Simulation summary

According to PBEsol, MnCu₃Zn₄ [P4/mmm] has a total magnetic moment per atom of 0.33 μB/atom. According to PBEsol+SOC, Y2MnZrS6 [R3] (spins up-up-down) has a total magnetic moment per atom of 0.17 μB/atom. At the PBEsol level, Mn₆GaGe [P4/mmm] (biaxial ε∥ = +2%, (100) plane) shows a total magnetic moment per atom of 0.29 μB/atom. At the HSE06 level, Sc₂MnTeO₈ [Cmmm] (ferromagnetic (110) sheets with alternating magnetization) shows a total magnetic moment per atom of 0.00 μB/atom. At the r2SCAN level, TaNi₇ [C2/m] (ferromagnetic) shows a total magnetic moment per atom of 0.26 μB/atom. At the PBEsol+SOC level, Rb₂PuCl₆ [P3̄m1] shows a total magnetic moment per atom of 0.41 μB/atom. At the PBEsol level, HfFeAs [P6̄2m] (remark: not the ground state) shows a total magnetic moment per atom of 0.35 μB/atom. According to LDA, Pt₂NiGa [P4/mmm] has a total magnetic moment per atom of 0.00 μB/atom. At the GAM level, Mn₃Ir₂PdNi₆ [Pmm2] shows a total magnetic moment per atom of 1.12 μB/atom. At the r²SCANh level, LaCuF6 [R-3m] shows a total magnetic moment per atom of 0.25 μB/atom. At the M06-SX level, Sc₆MnZnN₂ [R32] shows a total magnetic moment per atom of 0.49 μB/atom. At the PBEsol level, CrCo7 [P4/mmm] (-3% biaxial strain in the (001) plane) (remark: doubtful) shows a total magnetic moment per atom of 0.88 μB/atom. As measured, Fe3Sn (P63/mmc) has a saturation moment per atom of 1.7 μB (single crystal, 2 K, SQUID magnetometry). At the WC level, Fe₃Sn [P6₃/mmc] shows a total magnetic moment per atom of 1.63 μB/atom. At the LDA (VWN) level, TiVSn₂S₈ [P3̄m1] (biaxial ε∥ = -3.6%, (0001) plane) shows a total magnetic moment per atom of 0.08 μB/atom. According to PBEsol, LaCeMn₂Al₆ [Fm3̄m] (remark: doubtful) has a total magnetic moment per atom of 0.07 μB/atom. According to SOGGA, HfCrAl₆ [P4/mmm] (parallel (FM) spin order) has a total magnetic moment per atom of 0.20 μB/atom. At the HSE06 level, MnPt₂Pd₈ [C2/m] (ferromagnetic) shows a total magnetic moment per atom of 0.76 μB/atom. At the LDA (VWN) level, YCr2Si2 [I4/mmm] shows a total magnetic moment per atom of 0.00 μB/atom. According to HSE06, KV₂S₂O [P4/mmm] (biaxial ε∥ = +1.6%, (001) plane) has a total magnetic moment per atom of 0.00 μB/atom. At the PBEsol+SOC level, Fe₆PtPd [Fm3̄m] (+0.5% [001] uniaxial strain) shows a total magnetic moment per atom of 2.05 μB/atom. According to r²SCAN+rVV10, D019 Ni₃In (under 4 GPa) has a total magnetic moment per atom of 0.21 μB/atom. According to r2SCAN, Np₂Rh₂Sn [P4/mbm] has a total magnetic moment per atom of 1.41 μB/atom. According to WC, CuMoF6 [R-3] has a total magnetic moment per atom of 0.12 μB/atom. According to r2SCAN, MnTiVO₄ [Cm] (biaxial ε∥ = +1.6%, (010) plane) has a total magnetic moment per atom of 0.39 μB/atom.